{"formula": "monoclinic intermetallic Ti12FeCo3", "sg": "C2/m, No. 12", "case": "(001) in-plane biaxial strain of -3%", "xc": "PET-OMat-S (machine-learned potential)", "strain energy [meV per atom]": 17.82, "⟨σ∥⟩ (tension positive) [GPa]": -6.516}
{"formula": "Mg2AsN3", "sg": "Cmc21", "case": "+1.12% shear strain between [100] and [001]", "xc": "LAK", "optical transition energy (median) [eV]": 9.086}
{"formula": "Ba3Au2Zn2P4", "sg": "P-3m1", "case": "-2% biaxial strain in the (0001) plane", "xc": "optPBE-vdW", "calculated Eg [eV]": 0.0}
{"formula": "monoclinic cobalt iridium germanide (CoIr2Ge4)", "sg": "C2/m, No. 12", "xc": "MACE-MPA-0 (machine-learned potential)", "B0 [GPa]": 132}
{"formula": "cubic intermetallic TaRuCu4", "sg": "F-43m, No. 216", "xc": "optB86b-vdW", "formation energy per atom [eV per atom]": 0.0}
{"formula": "rhombohedral vanadium cobalt nickel silicide (VCoNiSi3)", "sg": "R3m, No. 160", "case": "uniaxially strained by +2.25% along [1-100]", "xc": "DFT-PBEsol", "average volume per atom [Å³ per atom]": 13}
{"formula": "trigonal ordered VS0.8Se1.2", "sg": "P3m1, No. 156", "case": "uniaxially strained by -2.4% along [1-100]", "xc": "rMS-RPBEl", "electronic DOS in a window of about ±0.4 eV centered on the Fermi energy [states/eV per atom]": 0.614}
{"formula": "Cu2Si3", "sg": "P-3m1", "xc": "DFT-HSE06", "electronic DOS in a window of about ±0.2 eV centered on the Fermi energy [states/eV per atom]": 0.298}
{"formula": "tetragonal B5PBi2Sb2", "sg": "I-4m2, No. 119", "xc": "DFT-PBEsol", "average volume per atom [Å³ per atom]": 17}
{"formula": "2H-tungsten(IV) selenide", "xc": "DFT-HSE06", "calculated Eg [eV]": 1.5, "experimental value": "band gap 1.23 eV"}
{"formula": "monoclinic titanium zirconium molybdenum selenide (Ti2ZrMoSe8)", "sg": "C2/m, No. 12", "case": "(100) in-plane biaxial strain of -1.5%", "xc": "DFT-HSE06", "electronic DOS in a window of about ±0.4 eV centered on the Fermi energy [states/eV per atom]": 0.188, "spin polarization P close to the Fermi level [%]": 58.61, "maximum site-projected spin moment [μB]": 1.727}
{"formula": "tetragonal sodium aluminum hydride (Na2AlH5)", "sg": "P4/mmm, No. 123", "xc": "DFT-PBEsol", "directionally averaged hole effective mass (harmonic mean) [m₀]": 0.897, "Voigt–Reuss–Hill shear modulus [GPa]": 8.51, "isotropic Young's modulus in the Voigt–Reuss–Hill (VRH) scheme [GPa]": 22.90, "elastic constant C11 [GPa]": 51.78, "elastic constant C12 [GPa]": 0.96}